DFT results

* IrRu (space group P-3m1): HSE06 mean density of states in a window of roughly ±0.2 eV centred on EF 0.774 states/eV per atom
* VPt (space group P4/mmm): PBEsol+SOC mean density of states in a window of roughly ±0.2 eV centred on EF 0.685 states/eV per atom
* Cu-Au-Sn compound Cu3AuSn6 (space group R-3m), -1% strain applied along the [0001] axis: PBEsol mean density of states in a window of roughly ±0.2 eV centred on EF 0.405 states/eV per atom, E_strained − E_unstrained 0.462 meV/atom, longitudinal stress in uniaxial tension (+) or compression (−) -0.785 GPa
* V-Mo compound V7Mo2 (space group C2/m), +2.25% isotropic strain within the (100) plane: r2SCAN mean density of states in a window of roughly ±0.2 eV centred on EF 1.305 states/eV per atom, E_strained − E_unstrained 13.20 meV/atom, mean in-plane stress (negative in compression) 6.490 GPa
* zirconium tantalum antimonide (Zr2TaSb) (space group P4/mmm): rSCAN mean density of states in a window of roughly ±0.2 eV centred on EF 0.515 states/eV per atom, avg. Fermi velocity vF 4.469 10⁵ m/s
* IrSnS4 (space group P2/m): r²SCAN+D3(BJ) mean density of states in a window of roughly ±0.2 eV centred on EF 0.443 states/eV per atom, Voigt–Reuss–Hill shear modulus 35.95 GPa, polycrystalline Young's modulus (Hill) 90.23 GPa, νH 0.255
* Mg-La-Pt-Pd compound Mg3La3Pt2Pd (space group P-62m): MS1 mean density of states in a window of roughly ±0.2 eV centred on EF 0.709 states/eV per atom
* BaPt2Sb2 (space group I4/mmm): r2SCAN mean density of states in a window of roughly ±0.2 eV centred on EF 0.425 states/eV per atom
* Fe-Co-Pd compound Fe2Co3Pd2 (space group C2/m): PBEsol mean density of states in a window of roughly ±0.2 eV centred on EF 0.978 states/eV per atom, spin polarization near the Fermi level -69.31 %, largest on-site spin moment 2.716 μ_B
* AlB2Fe2 MAB phase: PBEsol+SOC mean density of states in a window of roughly ±0.2 eV centred on EF 0.509 states/eV per atom, largest on-site spin moment 1.208 μ_B, maximum on-site orbital magnetic moment (absolute value) 0.005 μ_B [observed: ordered moment = 1.3 μB (for Fe, 8 K, neutron powder diffraction)]
* A15 AuTa3, +2.4% strain applied along the [110] axis: PBEsol mean density of states in a window of roughly ±0.2 eV centred on EF 1.423 states/eV per atom, E_strained − E_unstrained 3.506 meV/atom, longitudinal stress in uniaxial tension (+) or compression (−) 3.403 GPa
* elpasolite F6NaNiRb2: PBEsol mean density of states in a window of roughly ±0.2 eV centred on EF 0.479 states/eV per atom, spin polarization near the Fermi level 100 %, largest on-site spin moment 0.772 μ_B
* Sc-Cr-Co compound Sc2CrCo3 (space group R-3m): r2SCAN mean density of states in a window of roughly ±0.2 eV centred on EF 0.713 states/eV per atom, Voigt–Reuss–Hill shear modulus 71.11 GPa, polycrystalline Young's modulus (Hill) 187.5 GPa, second-order elastic constant C11 295.0 GPa, second-order elastic constant C12 92.80 GPa, second-order elastic constant C13 114.9 GPa
* zirconium germanide (ZrGe2) (space group P6_222): LDA mean density of states in a window of roughly ±0.2 eV centred on EF 0.420 states/eV per atom
* niobium tungsten sulfide (NbWS4) (space group R3m): optB88-vdW mean density of states in a window of roughly ±0.2 eV centred on EF 0.456 states/eV per atom
* TiCo2Al5 (space group I4/mmm): r²SCAN+rVV10 mean density of states in a window of roughly ±0.2 eV centred on EF 0.445 states/eV per atom
* cobalt platinum nickel silicide (CoPtNiSi3) (space group Pmm2), +0.5% isotropic strain within the (100) plane: TPSS mean density of states in a window of roughly ±0.2 eV centred on EF 0.540 states/eV per atom
* Mn7PdN2 (space group P4/mmm): BEEF-vdW (remark: not the ground state; doubtful) mean density of states in a window of roughly ±0.2 eV centred on EF 0.907 states/eV per atom, spin polarization near the Fermi level -19.35 %, largest on-site spin moment 3.293 μ_B
* Co-Pd compound CoPd (space group P4/nmm): LDA mean density of states in a window of roughly ±0.2 eV centred on EF 0.973 states/eV per atom, avg. Fermi velocity vF 3.636 10⁵ m/s, spin polarization near the Fermi level -52.81 %, largest on-site spin moment 1.790 μ_B, orbital magnetic moment of the most magnetic element 0.078 μ_B [observed: CoPd (alloy, Fm-3m): ordered moment = 2 μB (for Co, neutron diffuse scattering)]
* hafnium niobium molybdenum carbide (HfNb2MoC4) (space group C2/m), +1.5% strain applied along the [001] axis: vdW-DF-C09 mean density of states in a window of roughly ±0.2 eV centred on EF 0.420 states/eV per atom, E_strained − E_unstrained 3.155 meV/atom, longitudinal stress in uniaxial tension (+) or compression (−) 5.992 GPa
* Fe5CoRh2 (space group I4/mmm), -1.5% biaxial strain in the (001) plane: rMS-RPBEl mean density of states in a window of roughly ±0.2 eV centred on EF 0.483 states/eV per atom, spin polarization near the Fermi level -51.14 %, largest on-site spin moment 3.020 μ_B
* Nb-Pt-Al compound NbPtAl (space group P-62m): PBEsol mean density of states in a window of roughly ±0.2 eV centred on EF 0.700 states/eV per atom
* RhAgPtAl5 (space group P3m1): LDA mean density of states in a window of roughly ±0.2 eV centred on EF 0.217 states/eV per atom
* yttrium scandium selenide (YScSe) (space group P4/nmm): SCAN mean density of states in a window of roughly ±0.2 eV centred on EF 0.766 states/eV per atom
* Hg-Pt-Pd compound HgPt5Pd2 (space group I4/mmm): SOGGA11 mean density of states in a window of roughly ±0.2 eV centred on EF 1.305 states/eV per atom
* InGa4N3Sb2 (space group Imm2): r2SCAN mean density of states in a window of roughly ±0.2 eV centred on EF 0.291 states/eV per atom
* Ca-Rh-Ga compound Ca4RhGa3 (space group Pmm2): PBEsol mean density of states in a window of roughly ±0.2 eV centred on EF 0.563 states/eV per atom
* Co-Zn-Al compound Co4ZnAl3 (space group P4/mmm): r2SCAN mean density of states in a window of roughly ±0.2 eV centred on EF 0.268 states/eV per atom, Voigt–Reuss–Hill shear modulus 132.0 GPa, polycrystalline Young's modulus (Hill) 323.3 GPa, second-order elastic constant C11 332.2 GPa, second-order elastic constant C12 126.3 GPa, second-order elastic constant C13 129.6 GPa
* RuCu4Al5 (space group C2/m): HISS mean density of states in a window of roughly ±0.2 eV centred on EF 0.259 states/eV per atom
* CsMnO2 (space group Fd-3m): r2SCAN mean density of states in a window of roughly ±0.2 eV centred on EF 0.281 states/eV per atom, spin polarization near the Fermi level 100 %, largest on-site spin moment 3.396 μ_B
* Ti-Sn compound Ti2Sn (space group P6_3/mmc), -2.4% isotropic strain within the (10-10) plane: LDA mean density of states in a window of roughly ±0.2 eV centred on EF 0.568 states/eV per atom, E_strained − E_unstrained 15.99 meV/atom, mean in-plane stress (negative in compression) -6.387 GPa
* IrB (space group Cmcm), +1.5% biaxial strain in the (010) plane: PBEsol+D3(BJ)+SOC mean density of states in a window of roughly ±0.2 eV centred on EF 0.117 states/eV per atom, E_strained − E_unstrained 8.340 meV/atom, mean in-plane stress (negative in compression) 8.186 GPa